Simulation summary

ScAlCO in R-3m
functional: r²SCAN
optical permittivity ε_opt: 7.83
lowest optical phonon frequency: 136 cm⁻¹
max. Gamma-point phonon frequency (incl. LO/TO splitting): 785 cm⁻¹
highest principal index of refraction: 2.89
maximum principal-axis Born charge Z* for Sc: 5.31 e

KGeI3 (potassium germanium iodide) in Pna21, no. 33
functional: r²SCAN
optical permittivity ε_opt: 5.29

Al2BeSe4 in Fd-3m, no. 227
functional: r²SCAN
optical permittivity ε_opt: 6.77

HfK2O3 in Cmc21, no. 36
functional: r²SCAN
optical permittivity ε_opt: 2.89

MoTaNaO6 in Cm, no. 8
functional: r²SCAN
optical permittivity ε_opt: 3.78

Rb2KBiF6 in C2/m
functional: HSE06
optical permittivity ε_opt: 2.08
lowest optical phonon frequency: -27 cm⁻¹
maximum phonon frequency ω_max: 438 cm⁻¹

Bi2O2Se in P-3
functional: r²SCAN
optical permittivity ε_opt: 9.10
lowest optical phonon frequency at Γ: 37 cm⁻¹
max. Gamma-point phonon frequency (incl. LO/TO splitting): 540 cm⁻¹
average polar-mode frequency ⟨ω⟩: 43 cm⁻¹
expt.: Bi2O2Se (I4/mmm): electronic permittivity = 13.3 (single crystal, in the basal plane, infrared reflectivity fit)

TaCO4 in Cmmm
functional: r²SCAN
optical permittivity ε_opt: 3.42

HgCs2F4 in I4/mmm, no. 139
functional: r²SCAN
optical permittivity ε_opt: 2.56
lowest optical phonon frequency at Γ: 49 cm⁻¹
max. Gamma-point phonon frequency (incl. LO/TO splitting): 383 cm⁻¹
lowest polar phonon frequency: 54 cm⁻¹
static birefringence: 1.03

KMgBr2Cl in Cmcm
functional: r²SCAN
optical permittivity ε_opt: 2.98

K2NbO4H in Cm, no. 8
functional: r²SCAN
optical permittivity ε_opt: 3.63
lowest optical phonon frequency at Γ: 116 cm⁻¹
max. Gamma-point phonon frequency (incl. LO/TO splitting): 3776 cm⁻¹
average polar-mode frequency ⟨ω⟩: 138 cm⁻¹

AuNaTe in Cmme, no. 67
functional: r²SCAN
optical permittivity ε_opt: 6.74

CsIO2F2 in Cmcm, no. 63
functional: r²SCAN
optical permittivity ε_opt: 2.36

SbTeO3F in P21, no. 4
functional: r²SCAN
optical permittivity ε_opt: 4.23

ScNbO4 in I41/amd
functional: r²SCAN
optical permittivity ε_opt: 4.36
lowest optical phonon frequency: -68 cm⁻¹
max. Gamma-point phonon frequency (incl. LO/TO splitting): 930 cm⁻¹

Tl2CdSiTe4 in I-42m
functional: PBEsol
optical permittivity ε_opt: 13.97
lowest optical phonon frequency at Γ: 25 cm⁻¹
max. Gamma-point phonon frequency (incl. LO/TO splitting): 334 cm⁻¹
⟨Z*⟩(Tl): 2.56 e
highest principal index of refraction: 3.75